{"compound": "fergusonite LuNbO4", "space_group": "C2/c", "system": "+2% uniaxial strain along [010]", "method": "HSE06", "calculated minimum direct band gap [eV]": 5.414, "hole conductivity effective mass (directional harmonic mean) [mₑ]": 1.691, "E(ε) − E(0) [meV/atom]": 2.898, "σ (uniaxial, tension positive) [GPa]": 3.820}
{"compound": "AgIn3P2Te2", "space_group": "P-4m2, no. 115", "method": "CAM-B3LYP", "calculated minimum direct band gap [eV]": 3.298}
{"compound": "Sc2In2Al3N7", "space_group": "Cm, no. 8", "system": "ε = -2.4% along [010], all other strain components zero", "method": "HSE06", "calculated minimum direct band gap [eV]": 3.491}
{"compound": "C18H4Cl4As4S4", "space_group": "P-1, no. 2", "system": "ε = +3% along [001], all other strain components zero", "method": "rVV10", "calculated minimum direct band gap [eV]": 0.868}
{"compound": "Rb2K2AgAuP2", "space_group": "Pm", "system": "+0.75% biaxial strain in the (010) plane", "method": "r²SCAN", "calculated minimum direct band gap [eV]": 1.308}
{"compound": "Hg2Zn2Se3Te", "space_group": "C2, no. 5", "method": "r²SCAN", "calculated minimum direct band gap [eV]": 0.395}
{"compound": "PbZrO3", "space_group": "R-3c", "method": "r2SCANh", "calculated minimum direct band gap [eV]": 3.999}
{"compound": "Y3Sc3Ta2O14", "space_group": "C2, no. 5", "system": "at the lattice parameters of Y3Lu3Ta2O14", "method": "HSE06", "calculated minimum direct band gap [eV]": 5.184}
{"compound": "Na2CaSiSe4", "space_group": "I-42m, no. 121", "method": "HSE06", "calculated minimum direct band gap [eV]": 3.477}
{"compound": "C10H6O6", "space_group": "C2/c", "method": "GW (G0W0@HSE06)", "calculated minimum direct band gap [eV]": 5.125}
{"compound": "NaLiV2S4", "space_group": "P-3m1, no. 164", "system": "at the lattice parameters of NaLiTa2S4", "method": "r²SCAN", "calculated minimum direct band gap [eV]": 0.671}
{"compound": "Sc2GaAlN4", "space_group": "I-4, no. 82", "method": "SCAN", "calculated minimum direct band gap [eV]": 3.295}
{"compound": "CdHgZn2S4", "space_group": "I-42m, no. 121", "system": "at the lattice parameters of MgHgZn2S4", "method": "HSE06", "calculated minimum direct band gap [eV]": 2.132}
{"compound": "BaHf4O9", "space_group": "Pmmn", "method": "GW (G0W0@PBE)", "calculated minimum direct band gap [eV]": 5.901}
{"compound": "diantimony triselenide (Sb2Se3)", "space_group": "R-3c, no. 167", "measured": "Sb2Se3 (orthorhombic, Pnma): smallest direct gap = 1.17 eV (298 K)", "method": "HSE06", "calculated minimum direct band gap [eV]": 0.987}
{"compound": "Mo2Se3Te", "space_group": "R3m", "measured": "Mo2Se3Te (alloy, P63/mmc): optical gap = 1.42 eV (1 layer, photoluminescence peak)", "method": "HSE06", "calculated minimum direct band gap [eV]": 1.238, "hole conductivity effective mass (directional harmonic mean) [mₑ]": 1.018}
{"compound": "C3H6N8O6", "space_group": "P-1, no. 2", "method": "HSE06+D3(BJ)", "calculated minimum direct band gap [eV]": 3.391}
{"compound": "lutetium sesquiselenide (Lu2Se3)", "space_group": "R-3, no. 148", "method": "HSE06", "calculated minimum direct band gap [eV]": 3.126}
{"compound": "Cs3RbOI2", "space_group": "Immm, no. 71", "system": "biaxially strained by +2% in the (001) plane, cell otherwise fixed", "method": "HSE06", "calculated minimum direct band gap [eV]": 2.024, "E(ε) − E(0) [meV/atom]": 2.648, "mean in-plane stress σ∥ (positive = tensile) [GPa]": 0.444}
{"compound": "Ba2BiH", "space_group": "P4/nmm, no. 129", "method": "r2SCANh", "calculated minimum direct band gap [eV]": 1.369}
{"compound": "Ba2Ga2O5", "space_group": "Ima2, no. 46", "system": "at the lattice parameters of Ba2In2O5", "method": "SCAN", "calculated minimum direct band gap [eV]": 0.857}
{"compound": "Ta4Ir5P5", "space_group": "I-4", "system": "at 4 GPa", "method": "PBE0", "calculated minimum direct band gap [eV]": 2.475}
{"compound": "molybdic anhydride-II", "space_group": "P2_1/m, no. 11", "system": "biaxially strained by -1.5% in the (001) plane, cell otherwise fixed", "measured": "MoO3 (orthorhombic alpha-MoO3, Pnma): smallest direct gap = 3.2 eV (nanostructure, diffuse reflectance spectroscopy)", "method": "rev-vdW-DF2", "calculated minimum direct band gap [eV]": 2.414}
{"compound": "α-SnSe", "space_group": "Pnma", "measured": "smallest direct gap = 1.07 eV (orthorhombic (GeS-type, Pnma), single crystal, 20 K, photoreflectance)", "method": "LDA (VWN)", "calculated minimum direct band gap [eV]": 0.859}
{"compound": "Sr2Y2O5", "space_group": "P4/mmm, no. 123", "method": "HSE06", "calculated minimum direct band gap [eV]": 3.918, "median photon energy hν for optical transitions [eV]": 9.380}
{"compound": "Na2AuCuSe2", "space_group": "C2/m, no. 12", "method": "PBEsol", "calculated minimum direct band gap [eV]": 0.785}
{"compound": "CsCaSbCl6", "space_group": "P312, no. 149", "method": "B3PW91", "calculated minimum direct band gap [eV]": 4.892}
{"compound": "ZnGaAlSe4", "space_group": "I-4, no. 82", "method": "HSE06@PBE", "calculated minimum direct band gap [eV]": 2.873}
{"compound": "Ba2BiSbO6", "space_group": "R-3, no. 148", "system": "(0001)-plane biaxial strain: +0.5%", "method": "r²SCAN", "calculated minimum direct band gap [eV]": 3.248}
{"compound": "C24H12B2N4S4", "space_group": "P-1, no. 2", "system": "0.5 GPa", "method": "HSE06+D3(BJ)", "calculated minimum direct band gap [eV]": 1.279}
{"compound": "2H-strontium nickelate", "system": "uniaxial strain ε = +1.5% along [1-100]", "method": "r2SCAN+rVV10", "calculated minimum direct band gap [eV]": 1.837}
{"compound": "SrAg2GeS2Se2", "space_group": "P1, no. 1", "method": "evGW@r2SCAN", "calculated minimum direct band gap [eV]": 1.294}